Within PBEsol, Sn4Se2STe [Cmmm] is found to have a Voigt–Reuss–Hill shear modulus of 29.54 GPa, a modulus of elasticity (Hill average) of 74.95 GPa, a ν (Hill average) of 0.269, a vL (polycrystal) of 3.892 km s⁻¹, a polycrystalline shear wave velocity of 2.188 km s⁻¹ and a Debye temperature derived from elastic moduli of 242.6 K.

Mg3BeSe4 [I-42m] was studied in LDA, where its CBM effective mass equals 0.17 m0.

WMoTe3Se [Cm] was studied in DD-r2SCANH, where its calculated Eg equals 0.86 eV.

Within AK13, Ca2CdO3 [P-3m1] is found to have a calculated direct gap Eg,dir of 3.860 eV.

SnNi2Pd [P4/mmm] was studied in PBEsol, where its elastic stiffness constant C33 equals 248.8 GPa, its elastic stiffness constant C44 equals 103.4 GPa, its directionally averaged bare plasma frequency equals 1.715 eV, its ab-plane unscreened plasma frequency equals 1.658 eV, its c-axis unscreened plasma energy equals 1.825 eV and its direction-averaged ρλ equals 35.19 10⁻¹⁶ Ω m².

Within r2SCAN, AgScO2 [P63/mmc] ((0001)-plane biaxial strain: +0.5%) is found to have an atomic volume of 14.0 Å3/atom.

pyrite-type MgO2 ((001)-plane biaxial strain: -1.5%) was studied in HSE06, where its calculated direct gap Eg,dir equals 6.528 eV. In the lab, MgO2 (Pa-3) shows an optical gap of 4.41 eV (nanostructure, UV-Vis absorption).

Within LDA, NiMo [Pmma] (remark: doubtful) is found to have a ⟨vF⟩ of 3.348 10⁵ m/s.

Within r2SCAN, ScLaSe2 [R3m] is found to have a calculated Eg of 0.00 eV.

Sc2Ni2Pb [Immm] was studied in optB88-vdW, where its calculated Eg equals 0.00 eV.

InGa2Al2Sb5 [Cm] was studied in PBEsol (remark: without LO-TO splitting), where its highest-frequency Γ mode without LO–TO splitting equals 312 cm⁻¹.

GeSi5C5Sn [P3m1] ((0001)-plane biaxial strain: +0.8%) was studied in r2SCAN (remark: without LO-TO splitting), where its highest-frequency Γ mode without LO–TO splitting equals 874 cm⁻¹.

NiPtIrTi [Pmmm] was studied in MACE-MPA-0 (machine-learned potential), where its lowest optical-branch frequency at the BZ center (negative for an imaginary mode) equals 121.2 cm⁻¹.

AlPO4 [P21] (+1.2% biaxial strain in the (001) plane) was studied in PET-OMat-S (machine-learned potential), where its total energy per atom referenced to zero strain equals 0.326 meV/atom and its mean in-plane stress (negative in compression) equals 0.226 GPa.

Cu2MgGeSe4 [I-42m] (-3% [001] uniaxial strain) was studied in PBEsol, where its total energy per atom referenced to zero strain equals 2.367 meV/atom and its applied uniaxial stress (σ > 0 for tension) equals -1.101 GPa.

Ta3NiPt [Fmm2] was studied in optB86b-vdW (remark: doubtful: it includes the strain energy of another functional's geometry), where its mixing energy relative to Ta3Ni2 and Ta3Pt2 in the I4/mmm structure equals -13.06 meV/atom.

Within r2SCAN+D4, Ca3S2Te [P-3m1] is found to have an atomic volume of 25.8 Å3/atom.

tetragonal BaO2 [I4/mmm] was studied in HSE06@PBE, where its calculated Eg equals 3.89 eV.

Zr3Pd [Pm-3n] was studied in PBEsol+SOC, where its calculated Eg equals 0.00 eV.

Within HSE06, LiCuIn2TeSe3 [Cm] is found to have a formation energy of -0.74 eV atom⁻¹.

Within PBEsol, Sn4Pt2Pd [Cm] is found to have a vL (polycrystal) of 3.908 km s⁻¹, a polycrystalline shear wave velocity of 1.874 km s⁻¹ and a Debye temperature derived from elastic moduli of 229.8 K.

ScBN2 [P2/m] was studied in PBEsol, where its atomic volume equals 9.9 Å3/atom.

TlRb2NaCl6 [R-3] was studied in GW (G0W0 from r2SCAN), where its calculated direct gap Eg,dir equals 4.641 eV.

Within PBEsol, zincblende MgTe is found to have a κl,avg (300 K) of 11.14 W/mK and an orientation-averaged phonon thermal conductivity at room temperature for isotopically pure material of 11.49 W/mK.